Simulation summary

orthorhombic W2Cr3Fe in Amm2
functional: DFT-PBEsol
net magnetic moment: 0.3 μB per atom

monoclinic SrSi4O9 in C2
functional: DFT-PBEsol
remark: without LO-TO splitting
highest zone-center phonon frequency: 1014 cm⁻¹

orthorhombic HfGeO4 in Cmmm, ε_biax = +2% in the (001) plane
functional: PBEsol on HSE06 bands with spin–orbit coupling
electron mobility at 300 K (mean over directions): 199.8 cm²/(V s)
electron mobility at 300 K (in the strained plane, on average): 169.1 cm²/(V s)
electron mobility at 300 K (normal to the strained plane): 261.2 cm²/(V s)

tetragonal AgAlSiSe4 in I-4
functional: r2SCAN+rVV10
volume: 24 Å³ per atom

rhombohedral Ga2B5As2Sb5 in R3m
functional: DFT-r2SCAN
volume: 20 Å³ per atom

ZnY2Sc in P4/mmm
functional: DFT-PBEsol
density of states within about 0.2 eV of the Fermi level: 1.370 states/eV per atom
mean Fermi velocity: 2.130 10⁵ m/s
shear modulus (Hill average): 29.41 GPa
Young's modulus (Hill average): 74.55 GPa
elastic constant C11: 92.98 GPa
elastic constant C12: 29.35 GPa

triclinic NaBr3 in P-1
functional: DFT-HSE06
remark: doubtful: two programs disagree under PBEsol
lattice constant b: 7.420 Å

trigonal SrCa2S3 in P-3m1
functional: GAM
volume: 25 Å³ per atom

Mo3C2 in R-3c
functional: DFT-r2SCAN
lattice constant a: 5.160 Å
lattice constant c: 15.21 Å
density: 8.862 g/cm³
mean distance to the nearest neighbour: 2.097 Å

monoclinic CaZnP in C2/m, uniaxial strain ε = +3% along [010]
functional: DFT-r2SCAN
remark: without LO-TO splitting
highest zone-center phonon frequency: 285 cm⁻¹

tetragonal PdCuAsS in P4/nmm
functional: DFT-PBEsol
bulk modulus: 79 GPa

cubic BNbO4 in F-43m, ε_biax = +1% in the (001) plane
functional: DFT-PBEsol
remark: without LO-TO splitting
highest zone-center phonon frequency: 1107 cm⁻¹

trigonal Cs2LaAgI6 in P-3m1
functional: vdW-DF3-opt1
hole mass (harmonic mean over directions): 1.003 m_e

tetragonal La2Cr2O3S2 in I4/mmm
functional: r2SCAN+SOC
remark: not the ground state
density of states within about 0.2 eV of the Fermi level: 0.272 states/eV per atom
largest spin moment on one atom: 3.696 μB
largest orbital moment on one atom, in size: 0.025 μB

cubic CrMn2Ni in Fm-3m
functional: DFT-r2SCAN
net magnetic moment: 3.0 μB per atom

tetragonal Cu2HgSnS4 in I-42m
functional: DFT-HSE06
calculated band gap: 0.8 eV
measured: band gap = 0.83 eV (powder, UV/Vis/NIR diffuse reflectance)

tetragonal LaAu2Si2 in I4/mmm
functional: DFT-PBEsol
density of states within about 0.2 eV of the Fermi level: 0.389 states/eV per atom
Drude plasma energy (mean over directions): 5.163 eV
Drude plasma energy (in the basal plane): 5.615 eV
Drude plasma energy (along c): 4.116 eV
resistivity times mean free path, ρλ (mean over directions): 14.20 10⁻¹⁶ Ω m²
resistivity times mean free path, ρλ (in the basal plane): 12.16 10⁻¹⁶ Ω m²

cubic CaCd3F8 in Pm-3m
functional: PET-OMAD-S (machine-learned potential)
bulk modulus: 102 GPa

NaLiSeO4 in I-4
functional: SevenNet-l3i5 (machine-learned potential)
remark: without LO-TO splitting
highest zone-center phonon frequency: 819 cm⁻¹

InGaAl2P2Sb2 in P2
functional: DFT-HSE06
calculated band gap: 1.0 eV

hexagonal RbBrF2 in P63/mmc
functional: DFT (LDA)
volume: 24 Å³ per atom

tetragonal TaPd in P4/mmm
functional: DFT-r2SCAN
remark: without LO-TO splitting
highest zone-center phonon frequency: 180 cm⁻¹

hexagonal Sc2SbBi in P63/mmc, at a pressure of 4 GPa
functional: DFT (LDA)
remark: without LO-TO splitting
highest zone-center phonon frequency: 268 cm⁻¹

tetragonal Ag2InGaS4 in I-42m
functional: DFT-HSE06
calculated band gap: 1.6 eV

Ru3Cu2Ag in P3m1
functional: DFT-PBEsol
density of states within about 0.2 eV of the Fermi level: 1.042 states/eV per atom
spin polarisation near the Fermi level: -1.10 %
shear modulus (Hill average): 88.30 GPa
Young's modulus (Hill average): 233.7 GPa
elastic constant C11: 399.9 GPa
elastic constant C12: 189.8 GPa

rhombohedral Al2B5N6P in R3m, +3% biaxial (0001) strain at constant perpendicular cell length
functional: GFN1-xTB (tight binding)
density of states within about 0.4 eV of the Fermi level: 0.052 states/eV per atom
energy relative to the unstrained cell: 21.26 meV/atom
mean in-plane stress, positive in tension: 12.58 GPa

tetragonal Cr2In in I4/mmm
functional: PET-OMat-S (machine-learned potential)
elastic constant C44: 85.27 GPa
Poisson's ratio (Hill average): 0.191
longitudinal speed of sound in a polycrystal: 4.606 km/s
transverse speed of sound in a polycrystal: 2.846 km/s
elastic Debye temperature: 380.5 K

rhombohedral ZrS2 in R-3m, ε_biax = +1.5% in the (0001) plane
functional: r2SCAN+D3(BJ)
lattice constant a: 3.729 Å
lattice constant c: 17.72 Å
density: 3.627 g/cm³
mean distance to the nearest neighbour: 2.575 Å
shortest distance from S to its first shell of neighbours: 2.575 Å
longest distance from S to its first shell of neighbours: 2.575 Å
measured: unstrained ZrS2 (hexagonal, P-3m1): density = 3.82 g/cm³ (theoretical density)

cubic Pd3In in Pm-3m, ε_biax = -1.5% in the (111) plane
functional: DFT (LDA)
lowest optical phonon at the zone centre (negative if imaginary): 130.0 cm⁻¹

tetragonal Nb2Zn in P4/nmm
functional: HSEsol
density of states within about 0.2 eV of the Fermi level: 0.690 states/eV per atom

InGeGaTe3 in I4mm, +2% biaxial strain in the (100) plane, other dimensions held
functional: PET-OMat-S (machine-learned potential)
energy relative to the unstrained cell: 5.167 meV/atom
mean in-plane stress, positive in tension: 1.371 GPa

MgO
functional: DFT-HSE06
calculated band gap: 6.5 eV
measured: band gap = 8.0 eV (NaCl type)